DFT results

Task: estimate the r²SCAN result for Ca3W2N6 in I4/mmm (remark: without LO-TO splitting).
Answer: ω$_{max}$(Γ) 941 1/cm

Q: What does MACE-MPA-0 (machine-learned potential) give for Au$_{4}$Sr$_{4}$As$_{3}$P in Imm2 (-1% biaxial strain in the (001) plane) (remark: without LO-TO splitting)?
A: The ω$_{max}$(Γ) is 268 1/cm.

Q: What does PBEsol give for InSc$_{2}$N$_{3}$ in I4/mmm (at 20 GPa) (remark: without LO-TO splitting)?
A: The ω$_{max}$(Γ) is 627 1/cm.

Task: estimate the PBEsol result for Sc4GaAs5 in Imm2 (remark: without LO-TO splitting).
Answer: ω$_{max}$(Γ) 280 1/cm

Task: estimate the rVV10 result for ZrTeHBr in R3m (on the lattice of ZrTeHI) (remark: without LO-TO splitting).
Answer: ω$_{max}$(Γ) 889 1/cm

Task: estimate the PBEsol result for HgSnSe$_{2}$ in R3m (remark: without LO-TO splitting).
Answer: ω$_{max}$(Γ) 162 1/cm

Q: What does r²SCAN give for CaBaGe$_{4}$Se$_{10}$ in P1 (remark: without LO-TO splitting)?
A: The ω$_{max}$(Γ) is 316 1/cm.

Q: What does PET-MAD-S 1.6+D3(BJ) (machine-learned potential) give for CaSrBa$_{2}$Te$_{4}$ in P2/m (remark: without LO-TO splitting)?
A: The ω$_{max}$(Γ) is 172 1/cm.

Q: What does HSE06 give for AuIn$_{2}$LaO$_{6}$ in P$\bar{1}$ (remark: without LO-TO splitting)?
A: The ω$_{max}$(Γ) is 639 1/cm.

Q: What does PBEsol give for SnNi$_{6}$Ta in P4/mmm (-1% biaxial strain in the (110) plane) (remark: without LO-TO splitting)?
A: The ω$_{max}$(Γ) is 271 1/cm.

Q: What does PET-MAD-S 1.6 (machine-learned potential) give for AlWO$_{4}$ in C2/m (remark: without LO-TO splitting)?
A: The ω$_{max}$(Γ) is 890 1/cm.

Task: estimate the rVV10 result for Mo$_{2}$WTaS$_{8}$ in P3m1 (+1% biaxial strain in the (0001) plane) (remark: without LO-TO splitting).
Answer: ω$_{max}$(Γ) 429 1/cm

Task: estimate the PBEsol result for WGe2 in I4/mmm (-2% biaxial strain in the (001) plane) (remark: without LO-TO splitting).
Answer: ω$_{max}$(Γ) 269 1/cm

Task: estimate the HSE06 result for Zr$_{3}$Sc in P$\bar{6}$m2 (remark: without LO-TO splitting).
Answer: ω$_{max}$(Γ) 171 1/cm

In experiments on Sc2O3 (Ia-3), the highest zone-centre phonon is 669 cm⁻¹ (powder, Raman).
Q: What does r²SCAN give for Sc$_{2}$O$_{3}$ in Pbcn (remark: without LO-TO splitting)?
A: The ω$_{max}$(Γ) is 645 1/cm.

Q: What does r²SCAN give for LaScGa2 in P4/mmm (remark: without LO-TO splitting)?
A: The ω$_{max}$(Γ) is 201 1/cm.